At the PBE+D3(BJ) level, K2GeBr6 (P4/mnc) (on the lattice of K2SnBr6) shows an average electron effective mass of 0.51 m_e.

At the LDA level, scandium aluminate (ScAlO3) (R3c) (biaxially strained by -1.6% in the (0001) plane) shows a strain energy of 8.072 meV per atom and a ⟨σ_∥⟩ (tension positive) of -8.453 GPa.

According to PBE+D3, GaInS2 (P63mc) has a hole effective mass m_h* harmonically averaged over directions of 0.313 m_e, a G_Hill of 21.55 GPa, a Hill-averaged Young's modulus of 54.11 GPa, an elastic stiffness constant C11 of 88.38 GPa and an elastic stiffness constant C12 of 25.97 GPa.

At the GFN1-xTB (tight binding) level, Mo3TiS8 (P-6m2) (remark: doubtful: it relaxed to a cell whose proportions differ from the given one's by over 8%) shows an elastic stiffness constant C33 of 80.39 GPa, an elastic stiffness constant C44 of 4.85 GPa and a Poisson's ratio from the Hill-averaged bulk and shear moduli of 0.328.

According to PBEsol, a 2D sheet of AsSbS3 has a calculated direct gap E_g,dir of 1.107 eV.

According to r2SCAN, tantalum nitride (TaN) (I41md) (biaxially strained by -2% in the (001) plane) has a mean atomic volume of 10 Å³/atom. As measured, unstrained TaN (P6/mmm) has a volume of 11.28 Å³/atom (diffraction).

According to HSE03, CrAuTe2 (P-3m1) has a net spin moment of 0.8 μB per atom.

According to PBE, V2TiAs (I4/mcm) has a net spin moment of 0.0 μB per atom.

At the PBE level, NiPt3GeSi3 (Pm) (uniaxially strained by +2% along [100], zero transverse strain) shows a calculated VBM–CBM gap of 0.0 eV.

At the HSEsol level, zinc selenide (ZnSe) (Fm-3m) shows a calculated VBM–CBM gap of 0.0 eV. Measurements on ZnSe (zincblende, F-43m) find a band gap of 2.67 eV.

According to PBEsol, CuNi2 (I4/mmm) (biaxially strained by +1% in the (001) plane) has an a-axis lattice constant of 2.493 Å, a c-axis length of 10.37 Å, a density of 9.320 g/cm^3, a mean nearest-neighbour distance of 2.443 Å, a shortest Ni–neighbor distance in the first coordination shell of 2.418 Å and a longest Ni bond length in the first coordination shell of 2.495 Å.

At the LDA level, Al3As2Sb (P3m1) (-0.5% biaxial strain in the (0001) plane) shows an average electron effective mass of 0.20 m_e.